DFT results

[PBE+D3(BJ)+SOC] zinc-blende CdTe: volume = 35 Å³/atom; vs experiment: volume 34.01 Å³/atom (diffraction)
[r2SCAN] B2 CoAl [Pm3̄m, no. 221]: volume = 11 Å³/atom